Simulation summary

| compound | symmetry | system | observed | theory | remark | result |
|---|---|---|---|---|---|---|
| Ga2Mg7Pd2 | C2/m | (010) surface | - | DFT (r2SCAN) | - | surface energy 0.73 J m⁻² |
| alpha-WB | I41/amd | - | volume 10.27 Å³/atom (diffraction) | DFT (r2SCAN) | - | mean atomic volume 10.3 Å^3/atom |
| Ga9Mg2Pr3 | Immm | - | - | DFT (r2SCAN) | - | incompressibility 70 GPa |
| BRh3Zr | Pm-3m | (100) surface | - | DFT (r2SCAN) | - | work function Φ 3.66 eV |
| CoNa4O3 | Cc | - | - | r²SCAN+U, with HSE06's ε∞ | - | static dielectric constant 8.6 |
| Mg4STe3 | Pmm2 | - | - | r²SCAN+rVV10 | - | κph,a (300 K, r2SCAN BTE) 9.53 W m⁻¹ K⁻¹; lattice thermal conductivity along the b axis at 300 K (BTE, r2SCAN) 7.23 W m⁻¹ K⁻¹; c-axis lattice thermal conductivity at 300 K from the Boltzmann transport equation with r2SCAN 6.97 W m⁻¹ K⁻¹; phonon mean free path at 50% cumulative lattice thermal conductivity at 300 K (BTE, r2SCAN) 91.9 nm; average LTC at 300 K excluding isotope scattering, from r2SCAN Boltzmann transport calculations 8.26 W m⁻¹ K⁻¹; r2SCAN BTE 4ph share of heat-carrying phonon scattering at T = 300 K 13.8 % |
| InRbTe2 | I4/mcm | temperature: 900, carriers: electrons, doping: 19 | - | DFT (r2SCAN) | - | n-type power factor anisotropy at 900 K (AMSET, best-axis peak over worst-axis value at the same doping) 2.5; maximum figure of merit zT under electron doping at 900 K using an assumed lattice thermal conductivity 0.52; conduction-band deformation potential 1.0 eV; ε∞ (AMSET input) 6.4 |
| Sc3MoN4 | P2/c | - | - | hybrid DFT (HSE06) | without spin-orbit coupling | minimum direct CB1–CB2 splitting near the CBM (HSE06, up to 5 eV) 0.19 eV |
| Mo6Fe11C5 | C2/m | (11-1) surface | - | DFT (r2SCAN) | - | surface energy 2.72 J m⁻² |
| Ba2CuO6U | I4/m | - | - | r²SCAN+U with the gap of HSE06, with independent particles | - | imaginary part of the film's refractive index at 193 nm 0.68; Re(ñ) of the film at 193 nm 2.33 |
| CsF7Sb2 | C2/c | gap: HSE06, wavelength: 589, thickness: 500 | - | r²SCAN with independent particles and HSE06's gap, at long wavelengths | - | n(0) (IPA) 1.62; Δn(ω→0) in the IPA 0.066 |
| CaAl2SiN4 | I-42m | (103) surface | - | DFT (r2SCAN) | - | surface energy 2.14 J m⁻² |
| triclinic perovskite bismuth nickelate | - | - | - | r²SCAN+U | - | magnetization M 0.00 μ_B/atom |
| CdI6In4 | P4/mnc | (101) surface | - | DFT (r2SCAN) | - | surface energy 0.08 J m⁻² |
| B2N4Sr3 | Pm-3m | - | - | r²SCAN's bands fitted to HSE06's (with spin-orbit coupling) | - | HSE06 band gap of the underlying bands, including spin–orbit coupling 3.06 eV |
| PbAl2O4 | Ama2 | - | - | DFT (r2SCAN) | - | E_f -2.73 eV/atom |